Calculated properties

Al$_{5}$GaP$_{5}$As [Pm], point defect Sn$_\text{P}$ (site 3 of 5), 1 in 10 by r²SCAN -> calculated largest E$_{g}$ near the Fermi energy 0.383 eV, calculated E$_{LUMO}$ − E$_{HOMO}$ 0.000 eV
Nb$_{2}$PdTe$_{6}$ [C2/m] by optB88-vdW -> E$_{form}$ -0.35 eV atom⁻¹
Pd$_{2}$Co [Immm], (110) surface plane, 10.9 Å film by rMS-RPBEl -> calculated band gap 0.00 eV
Al$_{2}$CaO$_{4}$ [P2$_{1}$/m] by HSE06 -> volume per atom 10.3 Å3/atom [experiment: Al2CaO4 (P21/c): volume = 12.73 Å³/atom (diffraction)]
TaS$_{2}$ [R$\bar{3}$m] by r2SCAN+D3(BJ) -> volume per atom 19.7 Å3/atom [experiment: TaS2 (Fmm2): volume = 35.06 Å³/atom (diffraction)]
Al$_{4}$Ag$_{6}$Ni$_{5}$Cu [Fmm2] by r²SCAN -> volume per atom 13.9 Å3/atom
Al$_{2}$SSe$_{2}$ [Imm2], (010) surface plane, 11.3 Å film by r²SCAN -> surface energy per unit area 0.61 J/m2
Ni$_{5}$Mo [F$\bar{4}$3m] by HSE06 -> compression modulus 245 GPa
Co$_{2}$Ca$_{3}$O$_{6}$ [R$\bar{3}$c], point defect Mn$_\text{Co}$ (site 1 of 2), 1 in 8 by HISS -> calculated largest E$_{g}$ near the Fermi energy 3.248 eV, calculated E$_{LUMO}$ − E$_{HOMO}$ 3.248 eV, net magnetic moment of the simulation cell (spin only) 14 μB, maximum local spin moment 3.158 μB [experiment: Co2Ca3O6 (R-3c): band gap = 1.35 eV (film, UV-visible absorption)]
In$_{4}$AgCu$_{3}$ZrHf$_{3}$Mg$_{4}$ [R3m] by PET-OMAD-S (machine-learned potential) -> transverse sound velocity v$_{t}$ of the polycrystalline aggregate 1.823 km s⁻¹, Debye temperature derived from elastic moduli 229.8 K
La3Sb [Pm-3m], (311) surface, 8.9 Å film by vdW-DF3-opt1 (remark: doubtful: it includes the strain energy of another functional's geometry) -> surface energy per unit area 1.04 J/m2
AlAg$_{4}$Ti [Cmmm] by OFR2 -> mean density of states in a window of roughly ±0.4 eV centred on E$_{F}$ 0.454 states/eV per atom
fluorite CaF$_{2}$, point defect Ni$_\text{Ca}$, 1 in 8 by TASK -> net magnetic moment of the simulation cell (spin only) 2 μB, maximum local spin moment 1.820 μB
ZnAuLaAs$_{2}$ [P3m1], (11$\bar{2}$0) surface plane, 4.3 Å film by vdW-DF2 -> calculated lowest direct band-gap energy E$_{dir}$ 1.202 eV
Ga$_{3}$AuV$_{12}$ [Pmmm], neutral point defect Va$_\text{Ga}$ (site 2 of 2), 32-atom cell by r²SCAN -> average nearest-neighbor outward relaxation at the defect site 0.023 Å, max. displacement of host atoms 0.132 Å
Ni$_{2}$La$_{2}$GeAs [P$\bar{6}$m2] by optB86b-vdW -> mean density of states in a window of roughly ±0.4 eV centred on E$_{F}$ 0.716 states/eV per atom